Formula, Symmetry, System, lab value, Method, Remark, Result
1T-VSe2, P-3m1, "Cd substituting for V, 1 in 9", -, PBEsol+DMFT, -, maximum long-time d-shell magnetic moment in the paramagnetic phase 0.866 μB; largest instantaneous d-shell moment m_inst 2.058 μB
Lu4Ru7Ge6, "Im-3m, #229", -, a = 8.239 Å (diffraction), DFT (r2SCAN), -, length of lattice vector a 8.239 Å
KNa2P, "Pmmn, #59", "He_i^× defect, 32-atom cell, from the pure elements", -, DFT-PBEsol, -, defect formation energy 0.32 eV
RhPtGe2, "Pmn2_1, #31", "Ru_Rh defect, 1 in 8", -, r2SCAN+rVV10, -, DOS within ~0.4 eV of EF 0.217 states/eV per atom
Pt3AuSb8, R-3, "Si substituting for Sb (next to 1 Au, 2 Pt and 1 Sb), 1 in 16", -, DFT (r2SCAN), -, DOS within ~0.4 eV of EF 0.230 states/eV per atom
LaPt2Ge, "Pnma, #62", "(001) surface, 8.8 Å film", -, DFT (r2SCAN), -, surface energy σ 1.21 J/m^2
Rb2NaRhCl6, "P-3m1, #164", "(10-10) surface, 12.0 Å film", -, DFT-PBEsol, -, surface energy σ 0.10 J/m^2
CaAg3Ga3, "P2_1/m, #11", "(010) surface, 4.4 Å film", -, HSE12s, -, DOS within ~0.2 eV of EF 0.415 states/eV per atom
ordered In0.625Ga0.375Se0.5S0.5, "P1, #1", "Br_Se defect (site 2 of 4), 1 in 8", -, DFT (LDA), doubtful, net spin magnetisation per cell 0.323 μB; largest atomic spin magnetic moment 0.067 μB
Zr2Zn2GaAl, -, "(11-20) film, about 8 Å thick, with Sn for the outermost Al", -, DFT-PBEsol, -, DOS within ~0.2 eV of EF 0.566 states/eV per atom
Mg3Tl4Al2, C2/m, -, -, DFT (r2SCAN), -, optical reflectance for 589 nm light 83.95 %; optical constant n at 589 nm 1.517; extinction coefficient at 589 nm 5.610; optical constant n at 193 nm 0.208; extinction coefficient at 193 nm 1.773
Heusler MgNi2Sb, -, "Ag_Ni defect, 1 in 16", -, DFT (LDA), doubtful: it includes the strain energy of another functional's geometry, substitution energy E_sub 0.82 eV